According to SevenNet-0 (machine-learned potential), Mg3HgAg2 (P4/mmm) has an atomic volume of 19.5 Å³/atom.
According to WC, titanium antimonide (Ti2Sb) (P6_3/mmc) has an atomic volume of 17.6 Å³/atom.
At the PBEsol level, Ni8As2P (C2/m) ((001) plane strained biaxially by -0.8%) shows an atomic volume of 11.2 Å³/atom.
At the PET-MAD-S 1.6+D3(BJ) (machine-learned potential) level, francium hafnium hydride (Fr2HfH6) (P-3m1) shows an atomic volume of 21.1 Å³/atom.
According to PBEsol, ordered ScZrSe1.5S1.5 (Pm) has an atomic volume of 22.1 Å³/atom.
At the PBEsol level, WMo2Co2 intermetallic (I4mm) shows an atomic volume of 13.3 Å³/atom.
According to PET-MAD-S 1.6 (machine-learned potential), radium lead phosphide (RaPb2P2) (P-3m1) has an atomic volume of 32.5 Å³/atom.
At the r2SCAN level, Al4BAs5 (I-4m2) shows an atomic volume of 21.0 Å³/atom.
According to r2SCAN, ordered PtTe0.75Se1.25 (Pm) has an atomic volume of 22.6 Å³/atom.
At the PET-OMat-S (machine-learned potential) level, iron zinc gallium nitride (Fe4ZnGaN2) (P-6m2) (remark: doubtful: it relaxed to a cell whose proportions differ from the given one's by over 8%) shows an atomic volume of 10.8 Å³/atom.
At the r2SCAN level, Nb4GaC2P (P-6m2) (under 1.5 GPa pressure) shows an atomic volume of 14.0 Å³/atom.
At the optB88-vdW level, Ag2CdBr2I2 (P1) shows an atomic volume of 35.0 Å³/atom.
According to r2SCAN, ordered Mg0.5Cd0.25Zn0.25Te (Cm) (ε_[001] = -1%, uniaxial) has an atomic volume of 32.7 Å³/atom.
At the LDA level, Bi5GeS5 (C2/m) shows an atomic volume of 25.8 Å³/atom.
At the r2SCAN level, Cr6FeCoB4 (Amm2) (-0.8% biaxial strain in the (001) plane) shows an atomic volume of 8.9 Å³/atom.
At the GAM level, Ni2W2Si3Ge (P4mm) shows an atomic volume of 12.5 Å³/atom.
At the MACE-MPA-0 (machine-learned potential) level, CdZn5SSe5 (P3m1) (-0.8% uniaxial strain along [11-20]) shows an atomic volume of 24.1 Å³/atom.
According to HSE12s, sulfur (Pm-3m) (under 1.5 GPa pressure) has an atomic volume of 15.8 Å³/atom. In the lab, S (Fddd) at ambient pressure shows a volume of 25.76 Å³/atom (298 K, diffraction).
According to WC, Ag2TcF6 (P-3m1) has an atomic volume of 12.7 Å³/atom.
According to PBEsol, RaSrSTe (P2_1/m) (ordered Pm structure with 50% unlike-atom pairs) has an atomic volume of 35.2 Å³/atom.
According to r2SCAN, BeCd5O6 (P3m1) has an atomic volume of 14.9 Å³/atom.
At the SevenNet-0+D3(BJ) (machine-learned potential) level, As4SO7 (P-1) shows an atomic volume of 15.9 Å³/atom.
At the MACE-MPA-0 (machine-learned potential) level, Cu2RhCo4Ni intermetallic (P4/mmm) shows an atomic volume of 11.6 Å³/atom.
According to HSE06, CaGe2S3 (I4/mmm) has an atomic volume of 21.0 Å³/atom.
At the MS-B86bl level, lead magnesium sulfide (Pb3MgS4) (P4/mmm) shows an atomic volume of 25.2 Å³/atom.
According to r2SCAN, ordered BaIn2.5Al1.5 (P-4m2) (under 0.5 GPa pressure) has an atomic volume of 27.2 Å³/atom.
At the r2SCAN level, sodium titanium disulfide (P-3m1) shows an atomic volume of 18.1 Å³/atom. In the lab, NaTiS2 (R-3m) shows a volume of 17.87 Å³/atom (diffraction).
At the PBEsol level, Hf5Ta (P-62m) shows an atomic volume of 20.9 Å³/atom.
According to PBEsol, thiogallate-type cadmium aluminum selenide ((001) plane strained biaxially by +1.6%) has an atomic volume of 25.6 Å³/atom. In experiments on unstrained CdAl2Se4 (I-4), the volume is 25.20 Å³/atom (diffraction).
According to optB88-vdW, Na2Hg2CaBi2 intermetallic (R-3m) has an atomic volume of 30.3 Å³/atom.
According to HSE06+D3, orthorhombic SiS2 (Ibam) (-3% biaxial strain in the (010) plane) has an atomic volume of 25.1 Å³/atom. As measured, unstrained SiS2 (Ibam) has a volume of 24.65 Å³/atom (diffraction).
According to PBEsol, vacancy-ordered double perovskite Cs2TeCl6 (Fm-3m) has an atomic volume of 31.5 Å³/atom. Experiment gives it a volume of 31.65 Å³/atom (diffraction).